With mBEEF, we obtain for BiGa2Sr2 (space group Cmmm) an electronic DOS in a window of about ±0.2 eV centered on the Fermi energy of 0.507 states/eV per atom.
With LDA, we obtain for MnC2N2S2 (space group C2/m) (spins up-up-down) a calculated band gap of 0.8 eV. Experiment gives MnC2N2S2 (C2/m) a band gap of 4.2 eV (powder, diffuse reflectance).
Calculations on C2H18CdN2O12S2 (space group P-1) with HSE06+D3 yield an average volume per atom of 9 Å^3/atom. In the lab, it shows a volume of 9.09 Å³/atom (293 K, diffraction).
Calculations on fct CoPt (biaxially strained by -1.5% in the (001) plane) with PBEsol yield a lattice parameter a of 2.615 Å, a unit-cell parameter c of 3.723 Å, a calculated density of 16.56 g/cm^3, a nearest-neighbor distance averaged over all atoms of 2.615 Å, a shortest Pt–neighbor distance in the first coordination shell of 2.615 Å and a first-shell Pt bond distance (max.) of 2.624 Å. In experiments on unstrained CoPt (P4/mmm), a = 2.691, c = 3.684 Å (diffraction). In experiments on unstrained CoPt (phase not stated), the density is 15.7 g/cm³ (X-ray density).
Calculations on In2Te3 (indium sesquitelluride) (space group Fdd2) with r²SCAN (remark: doubtful: it includes the strain energy of another functional's geometry) yield a formation energy of -0.3 eV atom⁻¹. When In2Te3 (F-43m) is measured, the formation enthalpy is -191.7 kJ/mol.
With vdW-DF-C09, we obtain for MnFe2Ni5 (space group Cmmm) an electronic DOS in a window of about ±0.2 eV centered on the Fermi energy of 0.943 states/eV per atom, a spin polarization near the Fermi level of -9.82 % and a largest atomic spin magnetic moment of 2.597 Bohr magnetons.
With r²SCAN, we obtain for CoNi2In (space group P4/mmm) (remark: doubtful) a Voigt–Reuss–Hill shear modulus of 51.93 GPa, a VRH Young's modulus of 140.3 GPa, an elastic modulus C11 of 188.2 GPa, an elastic modulus C12 of 151.6 GPa, an elastic modulus C13 of 136.8 GPa and an elastic modulus C33 of 187.8 GPa.
Calculations on MAX-phase CGaTa2 with rSCAN (remark: doubtful: it includes the strain energy of another functional's geometry) yield a formation energy of -0.6 eV atom⁻¹.